crystal	space group	case	measured	functional	remark	result
Lu2S3	Pnma	+1% uniaxial strain along [001]	unstrained Lu2S3 (R-3c): band gap = 3.44 eV (295 K, optical absorption edge)	GGA-PBEsol	-	calculated bandgap energy 0.46 eV
orthorhombic Cu2MgS4Si	#31	-	band gap = 3.2 eV (orthorhombic)	CAM-B3LYP	-	calculated Eg^dir 6.075 eV
Sr2MnO3	C2/c	-1% biaxial strain in the (001) plane	-	PET-OMat-S (machine-learned potential)	not the ground state	strain energy 1.208 meV per atom; avg. in-plane stress (+ = tension) -1.224 GPa
orthorhombic intermetallic VNi5	#65	uniaxially strained by -1.5% along [001]	-	GGA-PBEsol	-	density of states within about 0.2 eV of the Fermi energy 1.085 states/eV per atom; strain energy 1.386 meV per atom; σ (uniaxial, tension positive) -2.749 GPa
CuCr4AlSe8	F-43m	+2% uniaxial strain along [110]	-	PET-OMat-S (machine-learned potential)	-	strain energy 2.281 meV per atom; σ (uniaxial, tension positive) 1.773 GPa
rhombohedral tin zinc selenide (Sn3ZnSe4)	#166	-	-	PET-MAD-S 1.6 (machine-learned potential)	-	elastic stiffness constant C11 59.63 GPa; elastic stiffness constant C12 62.61 GPa; elastic stiffness constant C13 44.05 GPa; elastic stiffness constant C33 87.30 GPa; elastic stiffness constant C44 21.16 GPa
AsS	C2/c	-	AsS (realgar, P21/c): optical gap = 2.4 eV (photoconductivity)	rev-vdW-DF2	-	calculated bandgap energy 1.34 eV
orthorhombic AsSb3Y4	#65	-	-	r2SCAN meta-GGA	-	volume 28.6 Å3/atom